Y3LuB4 (Cm), ε_biax = +1.6% in the (001) plane | DFT-PBEsol | atomic volume 17.7 Å^3/atom
hexagonal cadmium sulphide | PET-OMat-S (machine-learned potential) | atomic volume 26.2 Å^3/atom; vs experiment: volume = 25.12 Å³/atom (diffraction)
Sc2RuIn (P4/mmm), pressure: 6 GPa | DFT-PBEsol | atomic volume 17.9 Å^3/atom; vs experiment: Sc2RuIn (P4/mmm) at ambient pressure: volume = 19.23 Å³/atom (293 K, diffraction)
RhCu8 (I4/mmm) | r²SCAN+rVV10 | atomic volume 11.6 Å^3/atom
CsNaHgO2 (I4mm) | LAK | atomic volume 25.0 Å^3/atom
Cr2NiPtN (P4/mmm) | HISS (remark: doubtful) | atomic volume 12.7 Å^3/atom
ZrGe2CuN (P4/mmm) | PET-OMAD-S (machine-learned potential) | atomic volume 15.6 Å^3/atom
ZrTaNb2 (Fm-3m) | DFT-r2SCAN | atomic volume 19.0 Å^3/atom